We ran HSE06 hybrid DFT on ordered Ge0.5Si0.5O2 (space group P-3m1, #164) and found that its theoretical VBM–CBM gap is 5.82 eV.
When Sc2GaN3 (space group P-3m1) (on the lattice of Sc2InN3) is calculated with HSE06 hybrid DFT, the theoretical VBM–CBM gap is 1.99 eV.
When BiFe2AlO6 (space group R3) (+3.6% shear strain between [1-100] and [0001]) is calculated with DFT-LDA, the theoretical VBM–CBM gap is 0.58 eV.
When unstrained AlP (F-43m) is measured, the band gap is 2.45 eV (300 K, indirect). We ran GW (G0W0@PBE) on zinc-blende AlP (space group F-43m) (-3% uniaxial strain along [110]) and found that its theoretical VBM–CBM gap is 2.06 eV.
Measurements on unstrained GaSe (R3m) find a band gap of 2.0 eV. When 3R-gallium(II) selenide (+0.75% biaxial strain in the (0001) plane) is calculated with rVV10, the theoretical VBM–CBM gap is 0.15 eV.
Experimentally, CdO (Fm-3m) has an optical gap of 2.1 eV (mostly optical gaps, may exceed electronic gap). We ran r2SCAN meta-GGA on rock-salt cadmium(II) oxide and found that its theoretical VBM–CBM gap is 0.00 eV.
Measurements on InSb (sphalerite, F-43m) find a band gap of 0.18 eV (at Γ). We ran DFT (PBE) on wurtzite indium(III) antimonide (started as wurtzite) and found that its theoretical VBM–CBM gap is 0.00 eV.
When MgSiAs2O8 (space group Amm2) (+2% uniaxial strain along [010]) is calculated with GW (G0W0@PBE), the theoretical VBM–CBM gap is 4.64 eV.
We ran optB88-vdW on MoSeTe (space group P-6m2) and found that its theoretical VBM–CBM gap is 0.41 eV.
We ran HSE06 hybrid DFT on WTeO6 (space group P4/mbm, #127) and found that its theoretical VBM–CBM gap is 1.87 eV.
When ZnSe (P63mc) is measured, the band gap is 2.8 eV (wurtzite, 0 K, direct). We ran DFT (PBE) on wurtzite zinc(II) selenide and found that its theoretical VBM–CBM gap is 1.18 eV.
In experiments on InTe (tetragonal TlSe-type, I4/mcm), the band gap is 0.4 eV (77 K, scanning tunnelling spectroscopy). We ran HSE06@PBE on indium(II) telluride (space group P-6m2, #187) and found that its theoretical VBM–CBM gap is 0.72 eV.